Q: What does GW (G0W0 from HSE06) give for tetragonal Al4GeAs2Se (space group I-42m, tetragonal)?
A: The calculated band gap is 2.15 eV.

Q: What does HSE06 give for tetragonal NbPd4 (space group I4/m, tetragonal) (-1.5% biaxial strain in the (001) plane)?
A: The calculated band gap is 0.00 eV.

Q: What does HSE06 give for rhombohedral SrMgTe2 (space group R-3m, rhombohedral)?
A: The calculated band gap is 2.46 eV.

Task: estimate the LDA result for cubic Ag3PS4 (space group P-43m, cubic) (+1.5% biaxial strain in the (111) plane).
Answer: calculated band gap 0.00 eV
As measured, unstrained Ag3PS4 (Pmn21) has a band gap of 2.43 eV (powder, diffuse reflectance).

Q: What does TM give for hexagonal RuGa2Al6 (space group P-62m, hexagonal)?
A: The calculated band gap is 0.00 eV.

Task: estimate the MS1 result for CsPSSe2 (space group Immm) (-1.6% uniaxial strain along [100]).
Answer: calculated band gap 1.92 eV

Task: estimate the HISS result for trigonal MoTiSi3C5 (space group P3m1, trigonal).
Answer: calculated band gap 0.00 eV

Q: What does RS-DDH give for tetragonal Li2CdSnS4 (space group I-42m, tetragonal) (+3% biaxial strain in the (001) plane, other dimensions held)?
A: The calculated band gap is 3.24 eV.
In experiments on unstrained Li2CdSnS4 (orthorhombic, Pmn21), the band gap is 3.26 eV.

Q: What does WC give for tetragonal ZnLi3 (space group I4/mmm, tetragonal) (on the lattice of ZnAl3)?
A: The calculated band gap is 0.00 eV.

Q: What does HSE06 give for V3GaO8 (space group Cm) (-3.6% uniaxial strain along [010])?
A: The calculated band gap is 1.85 eV.

Task: estimate the HSE12s result for hexagonal Pd3Zn (space group P-6m2, hexagonal).
Answer: calculated band gap 0.00 eV

Task: estimate the HSE06 result for rhombohedral BeCd2ZnS4 (space group R3m, rhombohedral) (+2.4% uniaxial strain along [11-20], other dimensions held).
Answer: calculated band gap 2.57 eV

Q: What does GLLB-SC give for Rh2O3(II)-type In2O3?
A: The calculated band gap is 2.73 eV.
As measured, In2O3 (bixbyite) has a band gap of 2.7 eV (approximate, at zone centre, ARPES).

Q: What does r²SCAN give for tetragonal CuSc3As2Te2 (space group P-4m2, tetragonal)?
A: The calculated band gap is 0.57 eV.

Q: What does PBEsol give for CuTl3Sb2Te2 (space group P-4m2) (on the lattice of CuIn3Sb2Te2)?
A: The calculated band gap is 0.00 eV.

Task: estimate the HSE06 result for tetragonal Mg2SSe (space group P-4m2, tetragonal) (on the lattice of Pt2SSe).
Answer: calculated band gap 0.65 eV